DFT results

Au₃NbS₃Te (space group R3m, No. 160) was studied in PBEsol, where its reciprocal of the direction-averaged inverse hole effective mass equals 0.435 m_0, its VRH shear modulus G equals 21.09 GPa, its Hill Young's modulus EH equals 53.71 GPa, its single-crystal elastic constant C11 equals 71.33 GPa, its single-crystal elastic constant C12 equals 25.55 GPa and its single-crystal elastic constant C13 equals 28.48 GPa. K₄CdAs₂ (space group R3̄m, No. 166) (under 4 GPa) was studied in LAK, where its reciprocal of the direction-averaged inverse hole effective mass equals 2.193 m_0. Within PBEsol, MgSiO3 (space group C2/m) is found to have a reciprocal of the direction-averaged inverse hole effective mass of 2.542 m_0, a VRH shear modulus G of 84.71 GPa, a Hill Young's modulus EH of 210.6 GPa, a VRH Poisson's ratio of 0.243 and a vL (polycrystal) of 8.662 km/s. As measured, MgSiO3 (Pnma) has a longitudinal speed of sound of 11.03 km/s (isotropic average of Brillouin elastic constants). As measured, MgSiO3 (enstatite, Pbca) has a Poisson's ratio of 0.22. As measured, MgSiO3 (enstatite, orthorhombic pyroxene) has a shear modulus of 75.7 GPa (298 K, isotropic average). As measured, MgSiO3 (phase not stated) has a Young's modulus of 90 GPa (ceramic). Ba3Lu2O6 (space group I4/mmm) was studied in r²SCAN, where its reciprocal of the direction-averaged inverse hole effective mass equals 1.550 m_0.